Calculated properties

## K4Mg2OsTaO6F6 (P3m1)
r2SCAN+rVV10 results
volume per atom: 13 Å³ per atom

## theta-aluminum(III) oxide
r2SCAN+U results
volume per atom: 9 Å³ per atom
experiment: volume 9.37 Å³/atom (diffraction)

## lead pyrotantalate (Cmc2₁), NM calculation
r²SCAN results
volume per atom: 14 Å³ per atom

## CrRh₃O₆ (Pbca)
r2SCAN+U results
volume per atom: 10 Å³ per atom

## manganese(II) carbodiimide (R3̄m)
r²SCAN results
volume per atom: 11 Å³ per atom

## Zn₂CrS₄ (P1)
r2SCAN+rVV10 results
volume per atom: 19 Å³ per atom

## CsBeVS₃ (P2₁/m)
r²SCAN results
volume per atom: 23 Å³ per atom

## Sc₂₀Mn₃Ni₄ (Amm2)
r²SCAN results
volume per atom: 21 Å³ per atom

## Hf₂Ni₃Cu₄Cd₂Zn (P6₃mc)
r²SCAN results
volume per atom: 14 Å³ per atom

## InTaS₄ (P1)
r2SCAN+rVV10 results
volume per atom: 22 Å³ per atom

## RbLuSb₂O₇ (Ima2)
r²SCAN results
volume per atom: 13 Å³ per atom

## post-perovskite MgGeO3 (Cmcm)
r²SCAN results
volume per atom: 9 Å³ per atom
experiment: MgGeO3 (C2/c): volume 10.88 Å³/atom (293 K, diffraction)

## GaSi₂ (Pmna)
r²SCAN results
volume per atom: 20 Å³ per atom

## GeTa₂Te₆ (P1̄), NM calculation
r2SCAN+rVV10 results
volume per atom: 28 Å³ per atom

## LaMnAlO₄ (Pca2₁)
r2SCAN+U results
volume per atom: 12 Å³ per atom

## Ca₂Os₂O₇ (P3₁21)
r²SCAN results
volume per atom: 12 Å³ per atom
experiment: Ca2Os2O7 (Imma): volume 12.22 Å³/atom (diffraction)